First-principles data

stibiocolumbite (SbNbO₄) (ε_biax = -0.5% in the (001) plane) was studied in r2SCAN, where its calculated band-gap energy equals 2.94 eV. Experimentally, unstrained SbNbO4 (Pna21) has a band gap of 3.1 eV (powder, diffuse reflectance).